Within r²SCAN, Sc₂UHfN₄ (I4/mmm) is found to have a max. atomic moment of 1.06 Bohr magnetons, a μ_0M_s of 0.00 T, an unsigned degree of spin polarisation at EF of 0.0 % and an energy of the lowest non-ferromagnetic order relative to the ferromagnetic state of -41 meV per magnetic atom. Within r²SCAN, CoMnO(PO₄) (C2/c) is found to have a max. atomic moment of 3.25 Bohr magnetons, a μ_0M_s of 0.00 T and an energy of the lowest non-ferromagnetic order relative to the ferromagnetic state of -18 meV per magnetic atom. Within r²SCAN, Mn₂(BO₃)(CO₃) (P1̄) is found to have a max. atomic moment of 4.04 Bohr magnetons, a μ_0M_s of 0.00 T and an energy of the lowest non-ferromagnetic order relative to the ferromagnetic state of -8.9 meV per magnetic atom. Li₂HfMoO₄ (I4̄m2) was studied in r²SCAN, where its max. atomic moment equals 1.06 Bohr magnetons, its μ_0M_s equals 0.27 T, its unsigned degree of spin polarisation at EF equals 40 % and its energy of the lowest non-ferromagnetic order relative to the ferromagnetic state equals 0.0 meV per magnetic atom. Within r2SCAN+U+rVV10, TiCl2 (Fd-3m) is found to have a max. atomic moment of 1.54 Bohr magnetons, a μ_0M_s of 0.00 T and an energy of the lowest non-ferromagnetic order relative to the ferromagnetic state of -34 meV per magnetic atom. Within r²SCAN, NaCrS2 (R3m) (remark: the magnetic order is undecided) is found to have a max. atomic moment of 2.81 Bohr magnetons, a μ_0M_s of 0.48 T and an energy of the lowest non-ferromagnetic order relative to the ferromagnetic state of -0.2 meV per magnetic atom. Experimentally, NaCrS2 (O3-type layered, rhombohedral, R-3m) has an ordered moment of 3 μB (for Cr, quoted experimental value). Within r²SCAN, LiMn₂CuP₂ (P4̄m2) is found to have a max. atomic moment of 3.75 Bohr magnetons, a μ_0M_s of 0.00 T and an energy of the lowest non-ferromagnetic order relative to the ferromagnetic state of -469.9 meV per magnetic atom. LiFeO2 (Immm) was studied in r2SCAN+U, where its max. atomic moment equals 3.66 Bohr magnetons, its μ_0M_s equals 0.00 T and its energy of the lowest non-ferromagnetic order relative to the ferromagnetic state equals -283.7 meV per magnetic atom. When LiFeO2 (tetragonal, I41/amd) is measured, the ordered moment is 4.5 μB (for Fe, 77 K). Within r2SCAN+U, SrFe2O4 (Pmna) is found to have a max. atomic moment of 3.64 Bohr magnetons, a μ_0M_s of 0.00 T and an energy of the lowest non-ferromagnetic order relative to the ferromagnetic state of -295 meV per magnetic atom. spinel CuTi₂S₄ was studied in r²SCAN, where its max. atomic moment equals 0.31 Bohr magnetons, its μ_0M_s equals 0.07 T, its unsigned degree of spin polarisation at EF equals 55 % and its energy of the lowest non-ferromagnetic order relative to the ferromagnetic state equals 7 meV per magnetic atom. Within GGA-PBE, CeMg2ZnIn3 (Fmm2) is found to have a max. atomic moment of 0.99 Bohr magnetons, a μ_0M_s of 0.00 T, an unsigned degree of spin polarisation at EF of 0.0 % and an energy of the lowest non-ferromagnetic order relative to the ferromagnetic state of -3 meV per magnetic atom. inverse spinel Mn₂FeO₄ (Imma) was studied in r²SCAN, where its max. atomic moment equals 3.81 Bohr magnetons, its μ_0M_s equals 0.00 T and its energy of the lowest non-ferromagnetic order relative to the ferromagnetic state equals -190 meV per magnetic atom. Measurements on Mn2FeO4 (spinel) find a saturation moment per atom of 0.221 μB. FeF₅ (I4/m) was studied in r2SCAN+U, where its max. atomic moment equals 2.75 Bohr magnetons, its μ_0M_s equals 0.55 T, its unsigned degree of spin polarisation at EF equals 90 % and its energy of the lowest non-ferromagnetic order relative to the ferromagnetic state equals 4.9 meV per magnetic atom. Cs₃MnO₄ (Imm2) was studied in r2SCAN+U (remark: the magnetic order is undecided), where its max. atomic moment equals 1.56 Bohr magnetons, its μ_0M_s equals 0.12 T and its energy of the lowest non-ferromagnetic order relative to the ferromagnetic state equals 0.0 meV per magnetic atom. Within r²SCAN, orthorhombic barium vanadium trisulfide (Cmc2₁) (remark: the magnetic order is undecided) is found to have a max. atomic moment of 0.89 Bohr magnetons, a μ_0M_s of 0.00 T and an energy of the lowest non-ferromagnetic order relative to the ferromagnetic state of -1 meV per magnetic atom. Within r2SCAN+rVV10, KMoN₆ (R3̄m) (remark: the magnetic order is undecided) is found to have a max. atomic moment of 0.07 Bohr magnetons, a μ_0M_s of 0.05 T, an unsigned degree of spin polarisation at EF of 17 % and an energy of the lowest non-ferromagnetic order relative to the ferromagnetic state of 4 meV per magnetic atom. CaFe₂S₄ (Pmna) was studied in r²SCAN, where its max. atomic moment equals 3.28 Bohr magnetons, its μ_0M_s equals 0.00 T and its energy of the lowest non-ferromagnetic order relative to the ferromagnetic state equals -474.1 meV per magnetic atom. Ca₂CrRuO₆ (P2₁/c) was studied in r²SCAN, where its max. atomic moment equals 2.15 Bohr magnetons and its μ_0M_s equals 0.42 T. TmCr(BO3)2 (R-3) was studied in GGA-PBE (remark: 4f moments left out), where its max. atomic moment equals 2.44 Bohr magnetons, its μ_0M_s equals 0.00 T and its energy of the lowest non-ferromagnetic order relative to the ferromagnetic state equals -1 meV per magnetic atom. KSrMn₂O₅ (Pmc2₁) was studied in r²SCAN, where its max. atomic moment equals 3.07 Bohr magnetons, its μ_0M_s equals 0.10 T and its energy of the lowest non-ferromagnetic order relative to the ferromagnetic state equals -12 meV per magnetic atom. Within r2SCAN+U, hexagonal Cs₂NaFeF₆ (R3̄m) (remark: the magnetic order is undecided) is found to have a max. atomic moment of 4.11 Bohr magnetons, a μ_0M_s of 0.00 T and an energy of the lowest non-ferromagnetic order relative to the ferromagnetic state of 0.0 meV per magnetic atom. Within r²SCAN, Mg3Mn2Co2H12 (Pm) (remark: the magnetic order is undecided) is found to have a max. atomic moment of 2.64 Bohr magnetons, a μ_0M_s of 0.71 T, an unsigned degree of spin polarisation at EF of 4 % and an energy of the lowest non-ferromagnetic order relative to the ferromagnetic state of 4 meV per magnetic atom. Within r2SCAN+U, SrCaMn2O6 (Pmn21) is found to have a max. atomic moment of 2.52 Bohr magnetons, a μ_0M_s of 0.00 T and an energy of the lowest non-ferromagnetic order relative to the ferromagnetic state of -34 meV per magnetic atom. manganic chloride (MnCl₃) (C2/c) was studied in r2SCAN+U+rVV10 (remark: the magnetic order is undecided), where its max. atomic moment equals 3.87 Bohr magnetons, its μ_0M_s equals 0.54 T, its unsigned degree of spin polarisation at EF equals 100 % and its energy of the lowest non-ferromagnetic order relative to the ferromagnetic state equals 2.4 meV per magnetic atom.